DFT results

formula & symmetry & case & functional & result & experimental value \\
\hline
MnFe$_{2}$Co$_{3}$ & #123 & (110) in-plane biaxial strain of +2.4% & HISS & electronic DOS in a window of about ±0.2 eV centered on the Fermi energy 0.244 states/eV per atom; spin polarization near E$_{F}$ -24.65 %; highest spin magnetic moment among all atomic sites 3.959 μ_B; strain energy 11.65 meV/atom; mean biaxial stress (tension positive) 6.296 GPa & - \\
KGeSb & P3m1 & - & vdW-DF3-opt2 & average volume per atom 31.2 Å³ per atom & - \\
AuAlO$_{2}$ & #33 & - & r2SCAN & average volume per atom 15.5 Å³ per atom & - \\
TiSi$_{3}$C$_{4}$ & #156 & - & LDA & average volume per atom 10.8 Å³ per atom & - \\
BSi$_{2}$P & #122 & 8 GPa & r2SCAN & volume change -5.506 % & - \\
Ga$_{2}$Se$_{2}$Te & #109 & (100) in-plane biaxial strain of +3% & r2SCAN & average volume per atom 30.6 Å³ per atom & unstrained Ga2Se2Te (I41md): volume = 28.26 Å³/atom (diffraction) \\
TiPd$_{5}$Si$_{4}$ & #123 & - & HSEsol & average volume per atom 13.9 Å³ per atom & - \\
MnNbVO6 & P1 & - & PBEsol & net magnetization 0.56 μB/atom & - \\